crystal	symmetry	case	lab value	method	remark	result
ScGaAlN3	P3m1	-	-	PET-MAD-S 1.6 (machine-learned potential)	-	atomic volume 9.6 Å³/atom
Ga2AlInSb4	Pmm2	+3% uniaxial strain along [010]	-	GGA-PBE	doubtful	ΔE vs. the undeformed cell 5.511 meV per atom
orthorhombic perovskite magnesium metagermanate	-	-	-	LDA	doubtful	orientationally averaged effective hole mass (harmonic average) 1.617 mₑ
WS2 (tungsten(IV) sulfide)	P6_3/mmc	+2% uniaxial strain along [11-20]	-	r²SCAN+D3(BJ)	-	min. optical phonon freq. at Γ (imag. as negative) 24.88 1/cm
Pb2ZrHfO6	Pm	-	-	MACE-MPA-0+D3(BJ) (machine-learned potential)	-	atomic volume 14.7 Å³/atom
Ga2AlN3	P3m1	+3% uniaxial strain along [11-20], other dimensions held	Ga2AlN3 (alloy, P63mc): band gap 4.09 eV (film, photoluminescence peak)	GW (G₀W₀@PBEsol)	-	calculated band gap 3.51 eV
Se	P3121	-	smallest direct gap 1.95 eV (at an unstated temperature)	HSE	-	calculated min. direct gap 1.145 eV
GaP (gallium monophosphide)	-	on the lattice of GaAs	unstrained GaP (F-43m): Poisson's ratio 0.31 (single crystal), longitudinal speed of sound 6.32 km/s (298 K), transverse speed of sound 3.75 km/s; unstrained GaP (zincblende, F-43m): Debye temperature 445 K	GGA-PBEsol	-	Poisson's ratio (Hill) 0.127; longitudinal wave velocity of the polycrystalline aggregate 5.399 km/s; transverse sound velocity v_t of the polycrystalline aggregate 3.531 km/s; Debye temperature derived from elastic moduli 406.8 K
SnPtS2Se2	Pm	-	-	PET-OMat-S+D3(BJ) (machine-learned potential)	-	atomic volume 21.1 Å³/atom
GeBi2Te4	-	sheet	-	HSEsol	-	calculated min. direct gap 1.547 eV
MoNbCo4	F-43m	-	-	GGA-PBE	-	N(E) within ~0.2 eV of E_F 1.801 states/eV per atom
AlCu	P4/mmm	-	-	WC	-	N(E) within ~0.2 eV of E_F 0.330 states/eV per atom
Al2LaO6Y	R32	+0.8% biaxial strain in the (0001) plane	-	MACE-MPA-0 (machine-learned potential)	-	atomic volume 10.9 Å³/atom
AlAs3In2	C222	-	-	GGA-PBE	-	orientationally averaged effective hole mass (harmonic average) 0.078 mₑ
CN4Ti5	I4/m	-0.8% biaxial strain in the (001) plane	-	GGA-PBE	-	atomic volume 9.6 Å³/atom
MnNiPt	P3m1	-	-	GGA-PBEsol	not the ground state	net magnetization 1.45 μB per atom